compound, symmetry, system, functional, remark, result, lab value
Si5C3Ge2, Cm, "+3.6% uniaxial strain along [001], other dimensions held", PET-OMat-S (machine-learned potential), -, strain energy 10.66 meV atom⁻¹; uniaxial stress (tension positive) 4.944 GPa, -
rhombohedral InAlO3, R-3c, -, r2SCAN, -, electron effective mass m* 0.31 m_0, -
trigonal SnMo2Te6, P-3m1, -, r2SCAN+rVV10, doubtful: it includes the strain energy of another functional's geometry, formation enthalpy -0.01 eV atom⁻¹, -
LiBeSb, P63mc, -, PW91, -, volume per atom 17.0 Å^3/atom, volume = 16.78 Å³/atom (diffraction)
rhombohedral LaGdH6, R-3m, -, PET-OMat-S (machine-learned potential), -, B0 76 GPa, -
tetragonal BaMgAsF, P4/nmm, -, vdW-DF-cx, -, volume per atom 23.1 Å^3/atom, -
L12 TaCo3, Pm-3m, +0.75% biaxial strain in the (110) plane, PBEsol, -, density 12.63 g/cm³; ⟨dNN⟩ 2.532 Å; minimum first-shell distance around Ta 2.532 Å; first-shell Ta bond distance (max.) 2.562 Å; lattice strain perpendicular to the (110) planes -0.461 %, "unstrained TaCo3 (α, Cu3Au type, Pm-3m): density = 12.25 g/cm³ (X-ray density, metastable phase, X-ray diffraction)"
monoclinic Cr2HfTiN4, P2/m, shear strain of +2.4% between the [100] and [010] directions, WC, -, D(E) averaged from about 0.2 eV below to about 0.2 eV above EF 0.257 states/eV per atom; spin polarization near the Fermi level -68.09 %; highest spin moment of any atom 2.178 μ_B, -
ScRuCd2, Fm-3m, -, SevenNet-0 (machine-learned potential), -, formation enthalpy -0.07 eV atom⁻¹, -
tetragonal ScAlSb2, P4/mmm, -, LDA, -, formation enthalpy -0.43 eV atom⁻¹, -
tetragonal Fe4AsP, P4mm, -, revPBE, doubtful: it includes the strain energy of another functional's geometry, formation enthalpy -0.13 eV atom⁻¹, -
PtAsF, -, "two-dimensional crystal, +1.5% in-plane uniaxial strain perpendicular to the shortest lattice vector", PBEsol, -, lowest Γ-point phonon frequency excluding acoustic modes (imaginary reported as negative) 174.7 cm^-1, -
trigonal Ag3IBr2, P-3m1, -, PBE, doubtful, mean clamped-ion dielectric constant 6.509, -
rhombohedral InGa2AlSb4, R3m, "-3% uniaxial deformation along [11-20], cell otherwise fixed", LDA, -, strain energy 8.363 meV atom⁻¹; uniaxial stress (tension positive) -3.135 GPa, -
BaSrNb2O6, P4/mmm, -, WC, doubtful, D(E) averaged from about 0.2 eV below to about 0.2 eV above EF 0.253 states/eV per atom, -
rhombohedral Fe6TeSe5, R3, -, PET-OMat-S (machine-learned potential), doubtful: it relaxed to a cell whose proportions differ from the given one's by over 8%, volume per atom 16.5 Å^3/atom, -